{"formula": "Mg2SnGeO6", "sg": "R3", "xc": "PBE", "lattice constant a [Å]": 5.181, "lattice constant c [Å]": 14.04}
{"formula": "rhombohedral YAlO3", "sg": "R32, #155", "case": "Ge atom occupying an Al lattice site, sublattice concentration 1/8", "xc": "r²SCAN", "lattice constant a [Å]": 5.394, "lattice constant c [Å]": 13.76, "mean distance from the doped site to its 6 nearest neighbours [Å]": 2.119, "change in volume per atom [%]": 1.628}
{"formula": "monoclinic Pb6SSe5", "sg": "P2/m, #10", "xc": "PBE", "lattice constant a [Å]": 7.577, "lattice constant b [Å]": 4.372, "lattice constant c [Å]": 10.71, "β of the conventional cell [°]": 90.06}
{"formula": "rhombohedral Sb2SeTe2", "sg": "R3m, #160", "xc": "PBE+D3(BJ)", "lattice constant a [Å]": 4.193, "lattice constant c [Å]": 29.09, "density [g/cm³]": 6.498, "mean distance to the nearest neighbour [Å]": 2.953, "mean spacing of the layers [Å]": 9.698}
{"formula": "monoclinic TiPtNi2Si4", "sg": "Pm, #6", "xc": "PBE", "lattice constant a [Å]": 5.426, "lattice constant b [Å]": 3.458, "lattice constant c [Å]": 6.038}
{"formula": "cubic ZrNi5", "sg": "F-43m, #216", "xc": "LDA", "lattice constant a [Å]": 6.540, "experimental value": "a = 6.707 Å (AuBe5 type, powder)"}
{"formula": "Hf5Sb4", "sg": "P63/mcm", "xc": "PBE", "lattice constant a [Å]": 8.780, "lattice constant c [Å]": 5.901}
{"formula": "alpha-Ti3AlC2", "case": "N atom occupying a C lattice site, sublattice concentration 1/16", "xc": "PBE", "lattice constant a [Å]": 3.077, "lattice constant c [Å]": 18.61, "mean distance from the doped site to its 6 nearest neighbours [Å]": 2.127, "change in volume per atom [%]": -0.419}
{"formula": "orthorhombic Cu2CdSnTe2S2", "sg": "Fmm2, #42", "xc": "PBEsol", "lattice constant a [Å]": 8.269, "lattice constant b [Å]": 8.278, "lattice constant c [Å]": 11.59}
{"formula": "GaAlSb2", "sg": "P-4m2", "case": "Cd substituting for Ga, 12.5% Cd", "xc": "PBE", "lattice constant a [Å]": 4.414, "lattice constant c [Å]": 6.240, "mean distance from the doped site to its 4 nearest neighbours [Å]": 2.799, "change in volume per atom [%]": 0.844}
{"formula": "MgZn2O3", "sg": "P3m1", "case": "N substituting for O (site 3 of 6), 16.7% N", "xc": "PBE", "lattice constant a [Å]": 3.283, "lattice constant c [Å]": 16.09, "mean distance from the doped site to its 4 nearest neighbours [Å]": 2.038, "change in volume per atom [%]": 1.553}
{"formula": "AlTaO4", "sg": "C2/m", "xc": "PBE", "lattice constant a [Å]": 12.27, "lattice constant b [Å]": 3.812, "lattice constant c [Å]": 6.514, "density [g/cm³]": 6.224, "mean distance to the nearest neighbour [Å]": 1.880, "β of the conventional cell [°]": 107.7, "experimental value": "a = 12.135, b = 3.776, c = 6.449 Å (database entry for the structure in Z. Anorg. Allg. Chem. 596, on the paper's own axes); AlTaO4 (alumotantite, Pbcn): density 7.47 g/cm³"}
{"formula": "MgZnF4", "sg": "Cmmm", "case": "Ga substituting for Zn, under -2% of biaxial strain in the (001) plane ({001} on the underlying tetragonal axes), 1 in 4", "xc": "PBE", "lattice constant a [Å]": 6.568, "lattice constant b [Å]": 6.591, "lattice constant c [Å]": 3.235, "mean distance from the doped site to its 6 nearest neighbours [Å]": 2.107, "change in volume per atom [%]": 1.460}
{"formula": "orthorhombic Ti2TaNbB8", "sg": "Pmmm, #47", "xc": "PBEsol", "lattice constant a [Å]": 3.057, "lattice constant b [Å]": 5.297, "lattice constant c [Å]": 6.460}
{"formula": "cubic BaCl2", "sg": "Fm-3m, #225", "case": "Y atom occupying a Ba lattice site, sublattice concentration 1/8", "xc": "r²SCAN", "lattice constant a [Å]": 7.249, "mean distance from the doped site to its 8 nearest neighbours [Å]": 2.983, "change in volume per atom [%]": -3.393}
{"formula": "coesite (SiO2)", "case": "B atom occupying a Si lattice site (site 2 of 2), sublattice concentration 1/8", "xc": "PBEsol", "lattice constant a [Å]": 7.093, "lattice constant b [Å]": 12.31, "lattice constant c [Å]": 7.084, "mean distance from the doped site to its 4 nearest neighbours [Å]": 1.460, "change in volume per atom [%]": -3.386}